Pd5ZnSe (P4/mmm) / MACE-MPA-0 (machine-learned potential) / lowest optical phonon at the zone centre (negative if imaginary) 76.51 cm⁻¹
ScInGaN3 (P3m1), +0.75% uniaxial strain along [1-100] / PET-MAD-S 1.6 (machine-learned potential) / volume 14 Å³/atom
ordered Mo0.75W0.25Se2 (#44) / rev-vdW-DF2 / volume 21 Å³/atom
TiMoCoAl5 (#123), +1.5% uniaxial strain along [100], other dimensions held / SevenNet-l3i5 (machine-learned potential) / energy relative to the unstrained cell 1.661 meV/atom / uniaxial stress, positive in tension 2.382 GPa
Zn3InAlO6 (#160) / PET-MAD-S 1.6 (machine-learned potential) / volume 12 Å³/atom
BaCaTi2O6 (#123) / r2SCAN meta-GGA / calculated band gap 2.2 eV
BiNbSe4 (#65) / PET-MAD-S 1.6 (machine-learned potential) (remark: without LO-TO splitting) / highest zone-center phonon frequency 221 cm-1
Nb3Mo3CN5 (#156) / MACE-MPA-0 (machine-learned potential) (remark: doubtful: it relaxed to a cell whose proportions differ from the given one's by over 8%; without LO-TO splitting) / highest zone-center phonon frequency 590 cm-1
Bi2ScAlO6 (#123), at 2 GPa / PBE0 / calculated band gap 2.5 eV
NiO (R-3m), -1.5% uniaxial strain along [11-20] / PET-OMat-S (machine-learned potential) / volume 9 Å³/atom; vs experiment: unstrained NiO (Fm-3m): volume 9.12 Å³/atom (diffraction)
HfTi3AlN3 (#164), +1% uniaxial strain along [0001] / CHGNet 0.3.0 (machine-learned potential) / volume 12 Å³/atom
WMo2 (#164), +1% biaxial strain in the (0001) plane, other dimensions held / r2SCAN meta-GGA / lowest optical phonon at the zone centre (negative if imaginary) 176.5 cm⁻¹
L10 FeNi (#123), -1% biaxial strain in the (001) plane / GGA-PBEsol / lowest optical phonon at the zone centre (negative if imaginary) 211.3 cm⁻¹
ordered MoS1.25Se0.75 (#6), Pm order with 55% unlike pairs / DFT-LDA (remark: doubtful: it includes the strain energy of another functional's geometry) / energy relative to the Pm order with 50% unlike pairs -1.173 meV/atom
BiAs3Se2Te4 (#44) / BLYP / density of states within about 0.2 eV of the Fermi level 0.554 states/eV per atom
In3Al3N4As2 (#156), +0.75% biaxial strain in the (0001) plane / r2SCAN meta-GGA / strain normal to the (0001) plane -0.463 %
TaMo3N4 (#10) / DFT-LDA (remark: doubtful: it includes the strain energy of another functional's geometry) / formation energy -1.0 eV/atom
C (carbon) (#166), +1% uniaxial strain along [1-100] / rev-vdW-DF2 / volume 9 Å³/atom; vs experiment: unstrained C (Fd-3m): volume 5.67 Å³/atom (313 K, diffraction)
BaSrHf2O6 (#123) / DFT-LDA / volume 14 Å³/atom
YGaN2 (#156), +2.4% biaxial strain in the (0001) plane / GGA-PBEsol (remark: doubtful) / mean electronic relative permittivity 7.887
ordered Al0.25In0.75N (#8), -2.25% biaxial strain in the (010) plane / SCAN / calculated smallest direct gap 0.867 eV
Pd6MnO8 (Fm-3m) / DFT-LDA / net magnetic moment 0.2 μB/atom
GaAl2N3 (#36), +1.5% shear strain between [010] and [100] / PBE0@PBE / calculated band gap 5.4 eV; vs experiment: GaAl2N3 (alloy, P63mc): band gap 4.87 eV (film, optical transmittance and reflectance)
ordered In0.5Al0.5Sb (#156) / GGA-PBE / lattice constant a 4.530 Å / lattice constant c 7.471 Å / density 4.818 g/cm³ / mean distance to the nearest neighbour 2.744 Å
AgPbF6 (P-1) / GGA-PBE / calculated band gap 0.0 eV
Ba3SnTi2O9 (#123) / PBE0 / calculated smallest direct gap 3.996 eV
ordered MoS1.5Se0.5 (#156), at 1.5 GPa / r2SCAN+D3(BJ) / volume 18 Å³/atom
Ge3Si7 (Cm), +1.5% shear strain between [001] and [010] / DFT-LDA / mean distance to the nearest neighbour 2.347 Å / shortest distance from Si to its first shell of neighbours 2.336 Å / longest distance from Si to its first shell of neighbours 2.382 Å
Zn2HfSnO6 (#146), -1.6% biaxial strain in the (10-10) plane / MACE-MPA-0 (machine-learned potential) / energy relative to the unstrained cell 4.511 meV/atom / mean in-plane stress, positive in tension -3.833 GPa
Ga5AlN6 (#157) / DFT-LDA / calculated smallest direct gap 2.372 eV
Cd3ZnS4 (P-43m) / PBE+D3(BJ) / calculated band gap 1.3 eV
Li2TaNbO6 (Amm2) / rSCAN (remark: doubtful: it includes the strain energy of another functional's geometry) / formation energy -2.7 eV/atom